[rVV10] C6Cl2N2S4 in P21/c: average volume per atom = 16.5 Å^3/atom; vs experiment: volume 16.90 Å³/atom (293 K, diffraction)
[HSE06] Al2GeSe in I-42d: average volume per atom = 23.7 Å^3/atom